Formula, Space group, System, expt., Method, Remark, Result
Al3NaSi3O11, P21/c, -, -, r²SCAN, -, density 2.66 g/cm³; energy above competing phases 40 meV/atom; cohesive energy 6.23 eV/atom
KNiH3, P63/mmc, -, -, r²SCAN, -, net moment 0.0 μB per atom
Sc3Ni2Ir, P-3m1, -, -, r²SCAN, -, energy of formation -0.7 eV per atom
Mn2YB6, Immm, (121) surface, -, r²SCAN, -, work function 4.3 eV
pyrophosphoryl fluoride (P2O3F4), Cmcm, -, -, HSE06+D3, -, computed band gap 8.0 eV
Hg3Te2Cl2, I213, -, "smallest direct gap 2.82 eV (295 K, absorption edge)", G₀W₀@HSE06, -, least direct gap by G0W0 from HSE06 3.38 eV; excess of the least direct gap over the band gap by G0W0 from HSE06 0.00 eV
PtSr2H6, I4/mmm, -, -, r²SCAN, -, energy of formation -0.5 eV per atom
Na2Te2O7, Imma, -, -, r²SCAN, -, density 5.01 g/cm³; energy above competing phases -51 meV/atom; cohesive energy 3.80 eV/atom
Ba2PI, R-3m, -, -, HSE06, -, computed least direct gap 1.98 eV
tetragonal strontium molybdate, -, (112) surface, -, r²SCAN, -, surface energy 0.6 J/m²
langasite-type ZrGa5La3O14, -, -, -, HSE06, -, computed band gap 5.6 eV
Co2Ni3Se8, C2/m, -, -, r²SCAN, the magnetic order is undecided, largest atomic moment 0.60 μB; magnetisation 0.03 T; size of the spin polarisation at Fermi level 1 %; lead of parallel spins over the best other order -3 meV per magnetic atom
MnPd4, I4/m, -, -, r²SCAN with spin-orbit coupling in second variation, -, orbital moment of the most magnetic atom in r2SCAN 0.010 μB
Ni2LaGeH, Cmcm, "(010) surface, spin-unpolarized", -, r²SCAN, -, work function 2.2 eV
AlCo3Fe2, P-3m1, (10-12) surface, -, r²SCAN, -, surface energy 2.6 J/m²
AlSc3O6, R-3, -, -, GGA-PBEsol, -, energy of formation -3.5 eV per atom
BeMgSe2, I-42d, -, -, r²SCAN+rVV10, -, volume 21 Å³ per atom
CdRb2F4, I4/mmm, -, -, HSE06, -, computed band gap 5.9 eV
TbAgGa2, Cmcm, -, -, HSE06, 4f levels left out, computed band gap 0.0 eV
cubic antiperovskite trisodium oxybromide, -, -, -, r²SCAN, -, density 2.93 g/cm³; energy above competing phases -6 meV/atom; cohesive energy 3.04 eV/atom
Cr4CaC4, I4/m, -, -, r²SCAN, -, net moment 0.3 μB per atom
sodium hexafluorocobaltate(III) (Na3CoF6), P21/c, -, -, HSE06, -, computed least direct gap 5.43 eV
FeMnSi2, P21, -, -, "r²SCAN+DMFT at 600 K with a fixed double counting, paramagnetic", -, paramagnet's gap by DMFT 0.0 eV; largest instantaneous local moment along one axis by DMFT 1.85 μB; paramagnet's largest lasting local moment along one axis by DMFT 0.47 μB
In5Ir, Pmma, -, -, r²SCAN+rVV10, -, bulk modulus 78 GPa